Simulation summary

compound; space group; system; theory; result; observed
Ti3Ru2Al3; Pmm2; +1.6% uniaxial strain along [100], other dimensions held; PBE; "mean nearest-neighbour distance 2.638 Å; shortest Al–X distance (X in the first shell) 2.561 Å; maximum first-shell bond length around aluminum 3.227 Å"; -
Ga6Te3Se2S; -; sheet, uniaxial strain ε_xx = +1.5%, x ∥ shortest lattice vector; PBE0; calculated band-gap energy 2.41 eV; -
Ni; Fm-3m; -; PBEsol; total magnetic moment per atom 0.62 Bohr magnetons per atom; saturation moment per atom = 0.62 μB (experimental value quoted from the CRC Handbook)
manganese molybdenum oxide (Mn6MoO12); R-3; -; PBE+U; V/N 10.8 Å³/atom; -
Sr2NCl; R-3m; under biaxial strain of -4.5% in the (0001) plane; PBEsol; "strain energy 35.49 meV atom⁻¹; mean biaxial stress (tension positive) -5.864 GPa"; -
La-Ni-Pb compound La12Ni6Pb; Im-3; -; PBE; V/N 28.4 Å³/atom; -
ordered Mg0.5Zn0.5O; P3m1; pressurized to 10 GPa; HSE06+D3(BJ)-ATM; calculated band-gap energy 3.65 eV; Mg0.5Zn0.5O (alloy): band gap = 4.5 eV (film)
ordered Hf0.5Zr0.5O2; P-4m2; shear strain of +2.25% between the [110] and [001] directions; GW (G0W0 from PBEsol); calculated band-gap energy 5.96 eV; -